Crystal & Space group & System & Theory & Remark & Result & lab value \\
\hline
MoAlGe & P3212 & - & hybrid DFT (HSE06) & - & calculated energy band gap 0.0 eV & - \\
TiVS₄ & P2/m, No. 10 & - & r²SCAN+D3(BJ) & - & lattice parameter a 5.703 Å; lattice constant b 3.316 Å; unit-cell parameter c 5.758 Å; mass per unit volume 3.463 g/cm^3; avg. NN distance rNN 2.376 Å; avg. distance from Ti to its 6 NNs 2.401 Å & - \\
NbIr & Cmmm, No. 65 & - & MACE-MPA-0 (machine-learned potential) & - & mean atomic volume 16 Å³/atom & NbIr (P4/mmm): volume = 15.65 Å³/atom (diffraction) \\
Cs₂Au₂TiS₄ & C222, No. 21 & - & DFT (PBEsol) & - & mean atomic volume 26 Å³/atom & - \\
BaNi₃ & R3̄m, No. 166 & -2% axial strain in the [0001] direction & OFR2 & - & calculated energy band gap 0.0 eV & - \\
AlSCl & P3m1, No. 156 & +1% axial strain in the [11̄00] direction & HSE06+D3 & - & calculated energy band gap 4.9 eV & - \\
CoAuBi₃ & P2₁/m, No. 11 & - & DFT (r2SCAN) & without LO-TO splitting & ω_max(Γ) 232 cm⁻¹ & - \\
MgVPO2F8 & Cm & - & PET-OMat-S+D3(BJ) (machine-learned potential) & - & wavenumber of the lowest-lying optical phonon at the Brillouin zone centre (negative if imaginary) 40.06 cm⁻¹ & - \\
ZnHfO3 & R3c & +0.75% uniaxial strain along [1-100] & DFT (r2SCAN) & without LO-TO splitting & ω_max(Γ) 756 cm⁻¹ & - \\
LuIr & P63/mmc & +2.4% uniaxial strain along [0001], other dimensions held & N12 & - & mean density of states in a window of roughly ±0.2 eV centred on EF 1.004 states/eV per atom; average vF 3.202 10⁵ m/s; total energy per atom referenced to zero strain 6.631 meV/atom; σ_uniaxial (tensile > 0) 4.211 GPa & - \\
WFe₃Si₂ & P4/mmm, No. 123 & +1.5% strain along the [100] axis, no transverse cell relaxation & SevenNet-0 (machine-learned potential) & without LO-TO splitting & ω_max(Γ) 353 cm⁻¹ & - \\
Hf₃TeSe₅ & P31m, No. 157 & - & rev-vdW-DF2 & doubtful: the gap is so narrow that the bands may be inverted & directionally averaged hole effective mass (harmonic mean) 0.241 mₑ & - \\
InGa₄P₃As₂ & R3m, No. 160 & +0.5% axial strain in the [112̄0] direction & DFT (r2SCAN) & without LO-TO splitting & ω_max(Γ) 380 cm⁻¹ & - \\
YPt₅ & F4̄3m, No. 216 & in the YAu₅ lattice & hybrid DFT (HSE06) & - & calculated energy band gap 0.0 eV & - \\
Hf₂TaCN₂ & I4/mmm, No. 139 & - & PET-OMAD-S (machine-learned potential) & - & mean atomic volume 11 Å³/atom & - \\
MnS & Cmc21 & on the lattice of MnSe & DFT (PBEsol) & - & avg. NN distance rNN 2.442 Å; mean distance between the sulfur site and the 4 closest atoms 2.466 Å & - \\
Fe₂Pd₃Cu & P4/mmm, No. 123 & in the Fe₂Pd₃Au lattice & r²SCAN+SOC & - & mean density of states in a window of roughly ±0.2 eV centred on EF 0.681 states/eV per atom; largest single-site spin moment (m_max) 3.319 μ_B; magnitude of the largest atomic orbital magnetic moment 0.064 μ_B & - \\
Mo₃TiC₂Sn₂ & P3m1, No. 156 & in the Nb₃TiC₂Sn₂ lattice & DFT (PBEsol) & - & ab-plane electron-phonon resistivity at 300 K 29.78 μΩ cm; phonon resistivity ρph parallel to c at T = 300 K 77.42 μΩ cm; e-ph coupling constant 0.562; electron MFP at 300 K 4.228 nm & - \\
Hf₂NbPt & Fm3̄m, No. 225 & - & WC & - & ΔEf -0.5 eV atom⁻¹ & - \\
RaInO₆I & P312, No. 149 & - & DFT (LDA) & - & Voigt–Reuss–Hill shear modulus 34.50 GPa; VRH Young's modulus 91.79 GPa; elastic stiffness constant C11 171.7 GPa; elastic stiffness constant C12 98.61 GPa; elastic stiffness constant C13 55.24 GPa & - \\
RbKLi2Te2 & P4mm & - & PET-OMat-S+D3(BJ) (machine-learned potential) & - & ΔEf -1.1 eV atom⁻¹ & - \\
MgZn₅S₂Se₄ & Cm, No. 8 & -1.5% axial strain in the [001] direction & DFT (PBEsol) & - & total energy per atom referenced to zero strain 1.533 meV/atom; σ_uniaxial (tensile > 0) -1.490 GPa & - \\
Ta₂NbRh & P4/mmm, No. 123 & - & DFT (PBEsol) & - & θD from elastic constants 317.0 K & - \\
Mg₂YSi₂ & P4/mmm, No. 123 & biaxial ε∥ = -1.6%, (001) plane & DFT (PBEsol) & without LO-TO splitting & ω_max(Γ) 478 cm⁻¹ & - \\
In₂GaAlAs₄ & I4̄2m, No. 121 & in the In₂GaAlSb₄ lattice & hybrid DFT (HSE06) & - & calculated energy band gap 0.0 eV & - \\
Ga₂Te₂Se & I4₁md, No. 109 & - & WC & - & directionally averaged hole effective mass (harmonic mean) 0.267 mₑ & - \\
TeOBr₂ & Pca2₁, No. 29 & - & DFT (LDA) & doubtful: it includes the strain energy of another functional's geometry & ΔEf -0.8 eV atom⁻¹ & - \\
Sr₂In & I4/mmm, No. 139 & - & DFT (r2SCAN) & - & mean density of states in a window of roughly ±0.2 eV centred on EF 0.727 states/eV per atom; average vF 5.220 10⁵ m/s; Drude ħω_p (rms average over x, y and z) 4.030 eV; bare in-plane plasma frequency ωp,ab 3.983 eV; intraband plasma frequency ωp (E ∥ c) 4.122 eV; product of resistivity and electron mean free path, averaged over directions 19.04 10⁻¹⁶ Ω m² & - \\
CsNa₂CuO₂ & I4/mmm, No. 139 & - & DFT (PBEsol) & - & elastic stiffness constant C33 52.58 GPa; elastic stiffness constant C44 2.29 GPa; νH 0.395 & - \\
selenium dioxide & C2/c, No. 15 & - & optB88-vdW & doubtful: it relaxed to a cell whose proportions differ from the given one's by over 8% & mean atomic volume 16 Å³/atom & SeO2 (P42/mbc): volume = 14.58 Å³/atom (139 K, diffraction) \\
Zr₄FeCo & I422, No. 97 & - & TM & - & mean atomic volume 18 Å³/atom & - \\
indium sulfide & C2/m, No. 12 & biaxial ε∥ = +1%, (001) plane & DFT (PBEsol) & - & total energy per atom referenced to zero strain 1.483 meV/atom; average in-plane stress (σxx + σyy)/2 (tensile > 0) 1.022 GPa & - \\